DFT results

Compound	Symmetry	System	Method	Result	measured
B2SnTeTi4	#187	non-spin-polarized	r²SCAN	G-modulus 85 GPa; Young's modulus E 208 GPa	-
BaHgSe2	Pnnm	-	r2SCAN+rVV10	volume 35.4 Å³ per atom	BaHgSe2 (Pmc21): volume = 30.76 Å³/atom (153 K, diffraction)
As3Ba3La	#161	-	HSEsol	enthalpy of formation -1.44 eV per atom	-
AlTi	#51	-	r²SCAN	density ρ 3.86 g/cc; electronic density of states at the Fermi level N(E_F) 0.68 per eV per atom	AlTi (γ, L1_0, P4/mmm): density = 3.837 g/cm³
Ba3RhH5	I4/mcm	-	HSE	calculated electronic band gap 0.65 eV	-
Mg3Pb3TlTm	#194	-	r²SCAN	volume 26.1 Å³ per atom	-
HfO2	#215	-	HSE	magnetic moment 0.00 μB/atom	-
BaCl6KY	#163	-	GGA-PBE	volume 34.8 Å³ per atom	-
F4N2RaV	#119	-	r2SCAN+U	largest atomic magnetic moment 1.86 Bohr magnetons; J_s 0.00 T; E(lowest non-FM order) − E(FM) -74 meV per magnetic atom	-
RbKSnI6	I-4	-	r2SCAN+rVV10	volume 41.2 Å³ per atom	-
chalcopyrite TlAgSe2	I-42d	-	r2SCAN+rVV10	density ρ 6.80 g/cc; energy above the lowest-energy combination of other phases 25 meV per atom; E_coh per atom 2.95 eV per atom; electronic density of states at the Fermi level N(E_F) 0.01 per eV per atom	-
Cd2IKO6	#146	-	r²SCAN	density ρ 5.65 g/cc; energy above the lowest-energy combination of other phases -4 meV per atom; E_coh per atom 3.16 eV per atom	-
SSeW	#166	-	r2SCAN+rVV10	magnetic moment 0.00 μB/atom	-
KO2Pr	#166	-	r2SCAN+rVV10	enthalpy of formation -2.86 eV per atom	-
Bi2Cs2GeSn	#156	-	GGA-PBE	calculated electronic band gap 0.00 eV	-
B2CaO6Zr	#148	-	r2SCAN+U	density ρ 3.64 g/cc; energy above the lowest-energy combination of other phases 9 meV per atom	-
K2MoTe4	#121	-	GGA-PBE	enthalpy of formation -0.42 eV per atom	-
BaBr6Cs2Eu	#14	-	GGA-PBE	magnetic moment 0.70 μB/atom	-
Br6Cs2TiV	#164	-	r2SCAN+U+rVV10	calculated electronic band gap 2.01 eV	-
AlCoSi	#62	-	r²SCAN	density ρ 5.06 g/cc; energy above the lowest-energy combination of other phases 117 meV per atom; E_coh per atom 4.64 eV per atom; electronic density of states at the Fermi level N(E_F) 0.28 per eV per atom	-
C3LiN5Na4	#107	-	r²SCAN	magnetic moment 0.00 μB/atom	-
chalcostibite CuS2Sb	-	-	r2SCANh	enthalpy of formation -0.34 eV per atom	formation enthalpy = -119 kJ/mol (298 K, EMF)
LaPaO4	R-3m	-	r²SCAN	volume 14.2 Å³ per atom	-
CdMn3O4	#215	-	r2SCAN+U	density ρ 5.06 g/cc; energy above the lowest-energy combination of other phases 42 meV per atom	-